Simulation summary

compound & space group & method & remark & ΔE$_f$ [eV per atom] & observed \\
\hline
MoRhNi & P63/mmc & r2SCAN & doubtful & 0.08 & - \\
tetragonal Hf$_3$ScAg$_4$ & No. 107 & rev-vdW-DF2 & doubtful: it includes the strain energy of another functional's geometry & -0.19 & - \\
M'-type yttrium tantalate & - & PBEsol & - & -3.34 & formation enthalpy = -2067 kJ/mol (M' monoclinic, powder, 298 K, oxide melt solution calorimetry with literature oxide enthalpies) \\
orthorhombic Sc$_2$Ni$_2$Sn & No. 71 & optB88-vdW & doubtful: it includes the strain energy of another functional's geometry & -0.61 & - \\
orthorhombic GeTa$_3$C$_3$Sn & No. 38 & vdW-DF-cx & doubtful: it includes the strain energy of another functional's geometry & 0.39 & - \\
monoclinic Mg$_2$Al$_3$InO$_8$ & No. 8 & HSE06 & - & -2.66 & - \\
orthorhombic YAgSSe & No. 35 & PBEsol & - & -1.31 & - \\
monoclinic Sn$_2$SiGe$_4$C & No. 8 & PBEsol & - & 0.33 & - \\